formula; space group; system; functional; remark; average volume per atom [Å3/atom]; experiment
Hf3ZrCN3; Pm; -; PET-OMAD-S (machine-learned potential); -; 11.7; -
rock-salt TaC; Fm-3m; +2.25% biaxial strain in the (110) plane; PET-OMat-S (machine-learned potential); -; 11.5; unstrained TaC (Fm-3m): volume = 11.04 Å³/atom (diffraction)
Sr2RuFeO6; P4/mmm; +0.75% uniaxial strain along [110]; DFT (PBEsol); -; 11.6; -
rocksalt thallium chloride; -; -; PET-MAD-S 1.6 (machine-learned potential); -; 33.4; TlCl (Pm-3m): volume = 29.68 Å³/atom (diffraction)
SiGe; R-3m; -0.75% biaxial strain in the (0001) plane; PW91; -; 21.8; -
2H-SiC; P63mc; +0.75% biaxial strain in the (10-10) plane; CHGNet 0.3.0 (machine-learned potential); -; 10.6; unstrained SiC (P63mc): volume = 10.34 Å³/atom (diffraction)
rutile ruthenium dioxide; -; -; MACE-MPA-0 (machine-learned potential); -; 11.0; volume = 10.45 Å³/atom (diffraction)
TiCrBi; P-62m, No. 189; -; r2SCAN meta-GGA; doubtful; 20.3; -
B2 MgAg; Pm-3m; -; r2SCAN meta-GGA; -; 18.0; volume = 18.16 Å³/atom (diffraction)
nickel monosilicide; Pmmn, No. 59; -; TPSS; -; 11.3; NiSi (Pnma): volume = 12.09 Å³/atom (diffraction)
ordered Sn0.25Si0.75; R3m, No. 160; +1.5% biaxial strain in the (0001) plane; GFN1-xTB (tight binding); -; 24.6; -
ordered Mo0.5W0.5O3; P4mm, No. 99; -; DFT-LDA; -; 13.6; -
Cd3SeTe2; P63mc, No. 186; -; DFT (PBEsol); -; 31.9; -
Sn2Zn3O5; Imm2, No. 44; -; DFT (PBE); -; 15.0; -
ZrWGe2Si2; Amm2, No. 38; -; PET-OMat-S (machine-learned potential); -; 15.9; -
Ti3C2Si MAX phase; -; +0.8% biaxial strain in the (0001) plane; DFT (PBE); -; 12.2; unstrained Ti3C2Si (P63/mmc): volume = 12.06 Å³/atom (diffraction)